{"compound": "Tl2TeI6", "space_group": "No. 14", "method": "PBEsol", "volume [Å³/atom]": 39.0, "measured": "volume = 40.12 Å³/atom (diffraction)"}
{"compound": "neodymium tetraboride (NdB4)", "space_group": "No. 127", "method": "vdW-DF2", "energy of formation [eV/atom]": -0.50, "measured": "formation enthalpy = -266 kJ/mol (give or take 0.016, at 298 K)"}
{"compound": "zincochromite (zinc chromite)", "system": "r2SCAN+U relaxed structure", "method": "HISS", "calculated least direct gap [eV]": 5.90}
{"compound": "O3-LiVO2", "method": "HSE06", "energy of formation [eV/atom]": -2.59}
{"compound": "rock-salt caesium fluoride", "space_group": "No. 225", "system": "using the r²SCAN-relaxed structure", "method": "AFQMC, under hydrostatic pressure", "remark": "in a supercell of 8 atoms, carried to the infinite crystal by the RPA", "bulk modulus [GPa]": 28, "measured": "bulk modulus = 23.89 GPa (NaCl structure, 298 K, from single-crystal elastic constants)"}
{"compound": "LiAl(PO4)(OH)", "space_group": "No. 2", "method": "LDA", "electronic permittivity": 2.81}
{"compound": "Re4Si7", "space_group": "Cm", "method": "PBE0", "calculated band gap [eV]": 0.92, "measured": "ReSi1.75 (alloy, triclinic, P1): band gap = 0.12 eV (298 K, indirect, optical measurements)"}
{"compound": "barium zinc oxysulfide (BaZnOS)", "space_group": "No. 63", "method": "rev-vdW-DF2", "energy of formation [eV/atom]": -1.95}
{"compound": "Cs2Hg6S7", "space_group": "No. 102", "system": "using the r2SCAN-rVV10 relaxed structure", "method": "DD-r2SCANH with spin-orbit coupling", "calculated least direct gap [eV]": 1.79, "measured": "band gap = 1.63 eV (tetragonal)"}
{"compound": "HgSb4S8", "space_group": "No. 15", "system": "using the r2SCAN-rVV10 relaxed structure", "method": "r2SCANh", "calculated least direct gap [eV]": 1.90}
{"compound": "carbon (C)", "space_group": "No. 227", "method": "RPBE", "remark": "without LO-TO splitting", "top optical phonon [cm-1]": 1278, "measured": "highest zone-centre phonon = 1331 cm⁻¹ (diamond, Raman)"}
{"compound": "orpiment (diarsenic trisulfide)", "method": "BEEF-vdW", "lattice constant a [Å]": 4.709, "lattice constant b [Å]": 10.773, "lattice constant c [Å]": 12.316, "cell angle β [degrees]": 112.17, "measured": "a = 4.22, b = 9.57, c = 11.46 Å (monoclinic layered orpiment, powder XRD, on the paper's own axes)"}
{"compound": "Ba2BiFeS5", "space_group": "Pnma", "method": "PBE+D3", "volume [Å³/atom]": 25.5, "measured": "volume = 26.52 Å³/atom (293 K, diffraction)"}
{"compound": "orthorhombic perovskite strontium metaplumbate", "method": "BLYP", "lattice constant a [Å]": 6.184, "lattice constant b [Å]": 8.578, "lattice constant c [Å]": 6.020, "measured": "a = 5.951 Å (powder X-ray diffraction, on the paper's own axes)"}
{"compound": "V5Ge3", "space_group": "No. 140", "method": "optB86b-vdW", "lattice constant a [Å]": 9.517, "lattice constant c [Å]": 4.805, "measured": "a = 9.566, c = 4.841 Å (polycrystal, powder X-ray diffraction)"}
{"compound": "indium(III) phosphide (InP)", "system": "using the r2SCAN-rVV10 relaxed structure", "method": "RPA", "bulk modulus [GPa]": 73, "measured": "bulk modulus = 72.9 GPa"}